Computed values

Q: What does r2SCAN+D3 give for CsCl-type LaAg [Pm-3m]?
A: The cell volume per atom is 27.1 Å³/atom.
In experiments on LaAg (Pm-3m), the volume is 26.58 Å³/atom (diffraction).

Task: estimate the HSEsol result for ferruccite (sodium tetrafluoroborate).
Answer: cell volume per atom 11.8 Å³/atom
When it is measured, the volume is 12.11 Å³/atom (diffraction).